DFT results

Formula  Symmetry  System  lab value  Method  Result
In$_{2}$AlN$_{3}$ (indium aluminum nitride)  P3m1  (0001) in-plane biaxial strain of -1%  -  AM05  mean electron effective mass 0.07 m_e
zirconium(IV) silicate (ZrSiO$_{4}$)  P$\bar{4}$m2  -  ZrSiO4 (I41/amd): volume 10.97 Å³/atom (diffraction)  DFT-LDA  volume 9.7 Å³/atom